Calculated properties

Q: What does r²SCAN give for antiperovskite AlLa3N in Pm-3m, no. 221?
A: The shear modulus G is 45 GPa and the modulus of elasticity is 112 GPa.

Task: estimate the HSE result for defect chalcopyrite zinc indium selenide.
Answer: theoretical band gap E_g 1.9 eV
Measurements on ZnIn2Se4 (I-4) find a band gap of 1.74 eV (thiogallate, 300 K, indirect, optical).

Task: estimate the r²SCAN result for kesterite ZnAg2GeS4 in I-4, no. 82.
Answer: net magnetic moment μ 0.0 μB/atom

Task: estimate the r2SCAN+U fit to orders, Monte Carlo result for Mo2NiO7 in C2, no. 5 (transition: Néel).
Answer: antiferromagnetic ordering temperature T_N by total-energy mapping 8 K

Task: estimate the DD-r2SCANH with spin-orbit coupling result for AuMgLiC4 in C2, no. 5.
Answer: theoretical band gap E_g 4.2 eV

Task: estimate the HSE result for AgTlI2 in I4/mcm, no. 140.
Answer: theoretical band gap E_g 2.2 eV

Q: What does HSE give for Ca3Li2Sb4 in P21/c, no. 14?
A: The theoretical band gap E_g is 0.6 eV.

Task: estimate the G0W0@r2SCAN result for LiAsSe2 in P21/c, no. 14 (start: r²SCAN).
Answer: lowest direct E_g^QP (G0W0 from r2SCAN) 1.40 eV and difference between the direct and fundamental band gaps (G0W0 from r2SCAN) 0.00 eV
As measured, LiAsSe2 (Cc) has an optical gap of 1.06 eV (at an unstated temperature).

Task: estimate the r2SCAN+rVV10 result for BaTl3Cl5 in P4/nmm, no. 129.
Answer: calculated density 5.81 g/cm³, ΔE vs. competing phases 21 meV atom⁻¹ and cohesive energy of the solid 3.56 eV/atom

Q: What does r²SCAN give for IrEuGe in I41md, no. 109?
A: The site magnetic moment (max.) is 6.70 μ_B, the saturation magnetization is 0.00 T, the modulus of the electron spin polarization P(E_F) is 0.0 % and the E(lowest non-FM order) − E(FM) is -9 meV per magnetic atom.

Q: What does r2SCAN+rVV10 give for cubic nitrogen(IV) oxide?
A: The enthalpy of formation is -0.2 eV/atom.

Q: What does r²SCAN give for SnGaGd6 in Fm-3m, no. 225?
A: The site magnetic moment (max.) is 7.59 μ_B, the saturation magnetization is 2.45 T, the modulus of the electron spin polarization P(E_F) is 35 % and the E(lowest non-FM order) − E(FM) is 65 meV per magnetic atom.

Q: What does r2SCAN+rVV10 give for KSbO2 in C2/c?
A: The shear modulus G is 21 GPa and the modulus of elasticity is 52 GPa.

Task: estimate the r²SCAN result for CaAlH8B in P-42m, no. 111.
Answer: net magnetic moment μ 0.0 μB/atom

Task: estimate the r2SCAN+U result for Ni3BiO6 in R3, no. 146.
Answer: enthalpy of formation -1.1 eV/atom

Task: estimate the r²SCAN result for Co2Li3Ge2 in R-3m, no. 166.
Answer: net magnetic moment μ 0.0 μB/atom